Calculated properties

Q: What does r2SCAN+rVV10 give for KGeAsSe<sub>3</sub> in #11?
A: The atomic volume is 26.7 Å³/atom.

Task: estimate the r2SCAN+U+rVV10 result for Mo<sub>2</sub>NCl<sub>7</sub> in #2.
Answer: atomic volume 25.7 Å³/atom
As measured, it has a volume of 25.16 Å³/atom (diffraction).

Q: What does r2SCAN+rVV10 give for RbNaPbSe<sub>2</sub> in #12?
A: The atomic volume is 35.8 Å³/atom.

Q: What does r2SCAN give for Nb<sub>5</sub>Mo<sub>4</sub>Co in #123?
A: The atomic volume is 16.3 Å³/atom.

Q: What does r2SCAN give for VNiRhGa in #216?
A: The atomic volume is 12.9 Å³/atom.

Q: What does r2SCAN+U give for MnAt2O6 in P21?
A: The atomic volume is 14.6 Å³/atom.

Q: What does r2SCAN give for Hf<sub>2</sub>Ru<sub>5</sub>B<sub>2</sub>As in #127?
A: The atomic volume is 13.2 Å³/atom.

Task: estimate the r2SCAN result for YCoRuP<sub>2</sub> in #119.
Answer: atomic volume 14.5 Å³/atom

Task: estimate the r2SCAN+rVV10 result for Cs<sub>2</sub>PaUS<sub>6</sub> in #225.
Answer: atomic volume 28.8 Å³/atom

Task: estimate the r2SCAN result for TiMn<sub>2</sub>Pd<sub>8</sub> in #12.
Answer: atomic volume 14.9 Å³/atom

Task: estimate the r2SCAN result for LaYO<sub>2</sub>Te in #107.
Answer: atomic volume 20.8 Å³/atom

Task: estimate the r2SCAN result for LiMn<sub>2</sub>S<sub>4</sub> in #10.
Answer: atomic volume 18.0 Å³/atom